Computed values

The (111) surface of diamond-cubic Ge (Fd-3m) (9.9 Å film, hydrogen-capped) was studied in LDA, where its theoretical direct gap E_g,dir equals 0.656 eV.
HfZrO4 (P21) was studied in HSE06@PBE, where its theoretical direct gap E_g,dir equals 5.747 eV.
In the lab, bulk Bi2Se2Te (alloy, R-3m) shows a band gap of 0.25 eV (ARPES at 10-80 K). A two-dimensional structure of skippenite (Bi₂Se₂Te) (R3̄m, rhombohedral) (1 layer) was studied in GLLB-SC, where its theoretical direct gap E_g,dir equals 2.360 eV.
Experiment gives La2O3 (C-form, Ia-3) an optical gap of 5.6 eV (film, onset of strong absorption, UV absorption edge). hexagonal La₂O₃ was studied in AM05, where its theoretical direct gap E_g,dir equals 3.960 eV.
Within HSE06@PBE, the (100) facet of ZrSiO₄ (I4̄m2, tetragonal) (5.6 Å film) is found to have a theoretical direct gap E_g,dir of 5.257 eV.
A two-dimensional structure of Bi₂Sb₂SeTe₅ (Cm, monoclinic) (2 layers) was studied in HSE06@PBE, where its theoretical direct gap E_g,dir equals 0.668 eV.
Within PBEsol, the (112̄0) facet of AlBN₂ (P3m1, trigonal) (4.3 Å film) is found to have a theoretical direct gap E_g,dir of 1.946 eV.
In the lab, SiO2 (P42/mnm) shows an optical gap of 8.75 eV (single crystal, 290 K, optical absorption threshold). α-quartz SiO₂ (P3₁21, trigonal) was studied in PBE+D3, where its theoretical direct gap E_g,dir equals 5.982 eV.
Within PBE, the (112̄0) facet of Ga₄InSb₅ (R3m, rhombohedral) (6.6 Å film) (remark: doubtful: the gap is so narrow that the bands may be crossed or inverted) is found to have a theoretical direct gap E_g,dir of 0.404 eV.
AlScYN₃ (P3m1, trigonal) was studied in HSE06, where its theoretical direct gap E_g,dir equals 2.550 eV.
In the lab, bulk GaInP2 (alloy, F-43m) shows a band gap of 1.9 eV (295 K). Within GLLB-SC, the (112̄0) facet of GaInP₂ (P3m1, trigonal) (4.0 Å film) is found to have a theoretical direct gap E_g,dir of 3.369 eV.
The (001) facet of GeSiO₄ (P2₁/c, monoclinic) (7.0 Å film) was studied in PBE+D3(BJ), where its theoretical direct gap E_g,dir equals 2.877 eV.
In experiments on Zn2MgO3 (alloy, P63mc), the band gap is 3.99 eV (film, optical transmission). Within HSE06@PBE, the (010) facet of Zn₂MgO₃ (Imm2, orthorhombic) (19.4 Å film) is found to have a theoretical direct gap E_g,dir of 3.330 eV.
Experimentally, bulk InSb (cubic, F-43m) has a band gap of 0.18 eV (300 K). Within PBE, the (101̄0) facet of wurtzite InSb (P6₃mc, hexagonal) (4.0 Å film) is found to have a theoretical direct gap E_g,dir of 1.530 eV.
Within PBE0@PBE, NbS₂Cl₂ (C2/m, monoclinic) is found to have a theoretical direct gap E_g,dir of 2.963 eV.
Bi₅SbTe₉ (Cm, monoclinic) was studied in PBE0@PBE, where its theoretical direct gap E_g,dir equals 0.980 eV.
Experiment gives bulk NbLaO4 (monoclinic fergusonite, C2/c) a band gap of 4.35 eV (powder, UV-vis diffuse reflectance). Within TPSS, the (001) facet of NbLaO₄ (I4₁/a, tetragonal) (11.7 Å film) is found to have a theoretical direct gap E_g,dir of 4.075 eV.
When GaSe (R3m) is measured, the band gap is 3.5 eV (film, doped, 1 layer, 77 K, Scanning tunnelling spectroscopy). A two-dimensional structure of gamma-GaSe (1 layer) was studied in LDA, where its theoretical direct gap E_g,dir equals 2.161 eV.
Within HSEsol, a two-dimensional structure of SnGeSe₂ (Pmc2₁, orthorhombic) (3 layers) is found to have a theoretical direct gap E_g,dir of 1.143 eV.
The (110) facet of InScN₂ (P4/mmm, tetragonal) (9.1 Å film) was studied in HSE06, where its theoretical direct gap E_g,dir equals 1.596 eV.
The (0001) facet of Pt₃Mg₂O₈ (R3̄m, rhombohedral) (4.8 Å film) was studied in PBE, where its theoretical direct gap E_g,dir equals 1.670 eV.
Within PBE, the (112̄0) facet of In₃P₂As (P3m1, trigonal) (8.4 Å film) is found to have a theoretical direct gap E_g,dir of 1.171 eV.
When GaAlO3 (alloy, R-3c) is measured, the band gap is 6.45 eV (film, XPS energy-loss onset). Within LDA, a sheet of GaAlO3 (R3m) (1 layer) is found to have a theoretical direct gap E_g,dir of 2.398 eV.
Experimentally, InTe (P63/mmc) has a band gap of 2.1 eV (film, 1 layer, scanning tunnelling spectroscopy). Within r2SCAN+rVV10, a two-dimensional structure of InTe (P6₃/mmc, hexagonal) (2 layers) is found to have a theoretical direct gap E_g,dir of 1.507 eV.